compound & symmetry & system & functional & result & expt. \\
\hline
BaAl2ZrO6 & R32 & - & GGA-PBE & V/N 11.2 A^3/atom & - \\
In2GaAl3P6 & Cm & +2% uniaxial strain along [010] & GFN1-xTB (tight binding) & strain energy 2.410 meV per atom; longitudinal stress in uniaxial tension (+) or compression (−) 1.659 GPa & - \\
Mg3ZnO4 & Pmmm & -2% uniaxial strain along [100] & WC & calculated Eg^dir 3.468 eV & - \\
gamma-TiCu & - & +2.25% biaxial strain in the (001) plane & EAM (force field) & V/N 15.0 A^3/atom & unstrained TiCu (P4/nmm): volume = 14.22 Å³/atom (diffraction) \\